Calculated properties

| Compound | Space group | Case | experimental value | Functional | Remark | Result |
|---|---|---|---|---|---|---|
| CsGdHgSe₃ | Cmcm | structure relaxed with r2SCAN+rVV10 | band gap = 2.53 eV (orthorhombic, single crystal, (001) face) | B3LYP | - | theoretical least direct gap 2.67 eV |
| SrMg₃SiN₄ | I4₁/a | - | optical gap = 3.9 eV (tetragonal, UCr4C4-type) | rev-vdW-DF2 | - | theoretical band gap 2.6 eV |
| body-centered cubic silver phosphate | - | - | a = 6.004 Å (cubic, X-ray diffraction) | r²SCAN+D4 | - | lattice constant a 5.991 Å |
| titanium oxybromide | Pmmn | - | volume = 18.77 Å³/atom (diffraction) | r²SCAN+D4 | - | volume 19 Å³ per atom |
| SiI4 | Pa-3 | - | volume = 42.98 Å³/atom (diffraction) | r²SCAN+rVV10 | - | volume 42 Å³ per atom |
| beta-silver molybdate | - | - | a = 9.26 Å (spinel) | PBEsol | - | lattice constant a 9.219 Å |
| ErAu₂ | I4/mmm | - | volume = 19.94 Å³/atom (diffraction) | AM05 | - | volume 20 Å³ per atom |
| strontium peroxide | I4/mmm | - | volume = 13.76 Å³/atom (diffraction) | vdW-DF-cx | - | volume 14 Å³ per atom |
| C16 Zr₂Ni | - | - | a = 6.509, c = 5.259 Å (303 K, powder XRD) | r²SCAN | - | lattice constant a 6.475 Å; lattice constant c 5.239 Å |
| cubic strontium titanate | Pm3̄m | - | highest zone-centre phonon = 546 cm⁻¹ (cubic perovskite, earlier experimental reports) | vdW-DF2 | without LO-TO splitting | top optical phonon 502 cm⁻¹ |
| full-Heusler Co₂TiSi | - | - | formation enthalpy = -245.6 kJ/mol, or -0.6364 eV/atom (powder, 298 K, high-temperature direct synthesis calorimetry) | PET-OMATPES (a learned potential that was trained on r²SCAN), at its own relaxed structure and not DFT's | - | energy of formation -0.7 eV per atom |
| cotunnite-type CaH2 | Pnma | - | formation enthalpy = -186.2 kJ/mol (298 K) | rVV10 | - | energy of formation -0.7 eV per atom |
| Co2Al5 | P63/mmc | - | - | PBEsol | - | net moment 0.0 μB per atom |
| 1T-VSe2 | P-3m1 | - | bulk modulus = 46.5 GPa (1T trigonal, 300 K, high-pressure powder x-ray diffraction) | vdW-DF3-opt2, Reuss's bound, as under hydrostatic pressure | - | bulk modulus 38 GPa |
| PrRu4P12 | Im-3 | - | - | OFR2 | 4f moments left out | net moment 0.0 μB per atom |
| Ba2HgS5 | Pnma | - | volume = 27.67 Å³/atom (293 K, diffraction) | r²SCAN | - | volume 28 Å³ per atom |